r2SCAN+rVV10 gives SSe2 (C2) a formation energy of 0.04 eV/atom.
r2SCAN+D4 gives F7OSbSe (P-1) a formation energy of -2.00 eV/atom.
DFT (r2SCAN) gives Ag2GeMgS4 (I-42m) a formation energy of -0.63 eV/atom.
hybrid DFT (HSE06) predicts that KNb3O10Ra2 (Cmc21) has a formation energy of -2.81 eV/atom.
DFT-PBE predicts that M'-type O4TaTb has a formation energy of -3.26 eV/atom.
DFT (r2SCAN) gives Ba2ScVO6 (Fm-3m) a formation energy of -3.22 eV/atom.
DFT-PBE predicts that Ba3GeO (Pnma) has a formation energy of -1.33 eV/atom.
DFT (r2SCAN) gives BaO5Si2 (Pmn21) a formation energy of -3.17 eV/atom. Experimentally, BaO5Si2 (Pnma) has a formation enthalpy of -2553 kJ/mol (298 K, calorimetry).
DFT (r2SCAN) predicts that BiSbZr (Pnma) has a formation energy of -0.48 eV/atom.
DFT (r2SCAN) predicts that Cr2FeNaO8 (C2/m) has a formation energy of -1.85 eV/atom.
DFT (r2SCAN) gives FFeO4S (C2/c) a formation energy of -1.72 eV/atom.
DFT (r2SCAN) gives F8IrTl (P-1) a formation energy of -1.74 eV/atom.
DFT-PBE predicts that Au7Ge2K4 (R-3m) has a formation energy of -0.36 eV/atom.
DFT (r2SCAN) gives CdF6Pd (R-3) a formation energy of -1.87 eV/atom.
r2SCAN+U predicts that F6Li3Ni (C2/m) has a formation energy of -2.64 eV/atom.
HSE06+D3 gives spinel S4Sc2Zn a formation energy of -1.87 eV/atom.